formula, symmetry, system, experiment, functional, remark, volume [Å3/atom]
elpasolite CLYC, -, under uniaxial strain of -0.8% in the [001] direction, unstrained Cs2LiYCl6 (Fm-3m): volume = 28.82 Å³/atom (diffraction), GGA-PBE, -, 29.8
ordered W0.375Mo0.625N, Cm, (001) in-plane biaxial strain of -2%, -, r2SCAN meta-GGA, -, 9.9
Si5GeN8, Cc, -, -, r2SCAN meta-GGA, -, 10.7
Ni3CoSi8, P4/mmm, -, -, SevenNet-l3i5 (machine-learned potential), -, 13.2
Zr5MgBa4O15, Cmmm, -, -, rigid-ion Morse (force field), -, 14.6
Co3Fe, Pm-3m, -, -, SevenNet-0 (machine-learned potential), -, 11.2
wurtzite SiGe, P63mc, -, -, GGA-PBE, -, 21.9
SnSrN2, P4/nmm, -, -, PET-MAD-S 1.6 (machine-learned potential), -, 16.6
tetragonal tungsten trioxide, P4/nmm, -, volume = 13.83 Å³/atom (diffraction), GGA-PBE, -, 14.1
aluminum niobate, Pbcn, -, -, r²SCAN+D3(BJ)-ATM, -, 10.0
ordered In0.5Al0.5Sb, P-4m2, -, -, GGA-PBE, -, 33.3
Pb2Mo, P6422, under uniaxial strain of -0.75% in the [1-100] direction, -, GGA-PBE, -, 22.5
ordered Mg0.5Cd0.5Se0.75Te0.25, P3m1, (0001) in-plane biaxial strain of +1.2%, -, SevenNet-0+D3(BJ) (machine-learned potential), -, 29.3
ordered In0.5Ga0.5S0.25Se0.75, P3m1, (0001) in-plane biaxial strain of -1%, -, DFT-LDA, -, 24.8
ordered AlSe0.75S0.25, P3m1, -, -, PBE+D3(BJ), doubtful, 23.8
AlGe2TaO6, Fm-3m, -, -, GGA-PBEsol, -, 11.2
ordered Sn0.25Ge0.375Si0.375, Cm, -, -, MACE-MPA-0 (machine-learned potential), -, 24.8
Co4MgO5, R3m, -, -, rigid-ion Morse (force field), -, 12.0
Ti2SiGe3, C2221, -, -, GGA-PBE, -, 15.8
ordered GaAs0.625Sb0.375, Cm, under uniaxial strain of +1% in the [001] direction, -, PET-OMAD-S (machine-learned potential), -, 24.9
Pd3Rb2Se4, Fddd, under uniaxial strain of -1% in the [010] direction, -, GGA-PBEsol, -, 26.3
La2PdCoSi4, Amm2, -, -, GGA-PBEsol, -, 18.4
Cu2Rh, I4/mmm, -, -, SevenNet-0 (machine-learned potential), -, 12.9
"cubic cobalt(II,III) oxide", -, under uniaxial strain of -0.75% in the [001] direction, "unstrained Co3O4 (Fd-3m): volume = 9.43 Å³/atom (296 K, diffraction)", PET-MAD-S 1.6 (machine-learned potential), -, 9.0
ordered AlP0.5As0.25Sb0.25, Pmm2, under uniaxial strain of -2% in the [010] direction, -, PBE+D3, -, 23.0
Al2GaB3N6, P3m1, -, -, r²SCAN+rVV10, -, 8.2
RbCsSCl6, I-4m2, -, -, PET-MAD-S 1.6 (machine-learned potential), -, 28.9
Li6CdCl8, Fm-3m, -, -, DFT-LDA, -, 17.0
ordered Ga0.5Al0.5Sb, P3m1, -, -, r2SCAN meta-GGA, -, 29.2
Ta2ScNa2O8, P4/mmm, -, -, GGA-PBE, -, 15.3
Ga3AlN4, Amm2, +1% uniaxial strain along [010], -, r2SCAN meta-GGA, -, 11.2
yttrium niobate, P-4m2, -, YNbO4 (C2/c): volume = 12.36 Å³/atom (diffraction), r2SCAN meta-GGA, -, 11.5